Simulation summary

TaNb2Ru8Co [Cm], -1.5% biaxial strain in the (001) plane by WC -> calculated VBM–CBM gap 0.00 eV
Ba3WO6 [Fm-3m] by DFT-HSE06 -> electron band mass 0.64 mₑ
NaAs₃O₄I₂ [#38], at 8 GPa by DFT-r2SCAN -> calculated VBM–CBM gap 0.91 eV
Mg₂Pb₂SSe₃ [#99], +3% biaxial strain in the (110) plane, other dimensions held by DFT-HSE06 -> calculated E_g^dir 1.716 eV, E_strained − E_unstrained 12.74 meV/atom, half-trace of the in-plane stress tensor (compression negative) 2.373 GPa
BaTiSe3 [P63/mmc], -1% uniaxial strain along [0001] by DFT-r2SCAN -> a 7.096 Å, c 5.995 Å, volumetric mass density 5.362 g/cc, average nearest-neighbor distance 2.753 Å, d_min(Ba–first shell) 3.548 Å, longest Ba–neighbour distance in the first coordination sphere 3.619 Å; vs measured: unstrained BaTiSe3 (2H-BaNiO3 type, P63/mmc): a = 7.054, c = 6.033 Å
BiNiPt₆ [#123] by DFT-r2SCAN (remark: doubtful) -> E_form -0.03 eV per atom
Ca3VN3 [Cmcm] by PET-OMat-S (machine-learned potential) -> E_form -1.11 eV per atom
CdAu₂SiS₂Se₂ [#5] by DFT-r2SCAN -> G_Hill 12.00 GPa, polycrystalline Young's modulus (Hill) 32.73 GPa, Hill-averaged Poisson ratio 0.364, longitudinal sound speed in the polycrystalline material 2.919 km/s, polycrystalline transverse sound velocity 1.350 km/s
NaCl-type BaS by DFT (LDA) -> volume 31.0 Å3/atom; vs measured: volume = 32.58 Å³/atom (diffraction)
In₅FeY [#123] by DFT-r2SCAN (remark: not the ground state) -> mean density of states in a window of roughly ±0.2 eV centred on E_F 0.523 states/eV per atom, degree of spin polarisation around E_F -19.54 %, highest spin magnetic moment among all atomic sites 2.374 μ_B
CH₆N₃O₄Re [#2] by r2SCAN+D3(BJ) (remark: doubtful: two programs disagree under rVV10) -> d_min(O–first shell) 1.737 Å
AlMgCsP₂ [#12] by DFT-r2SCAN -> electron band mass 0.46 mₑ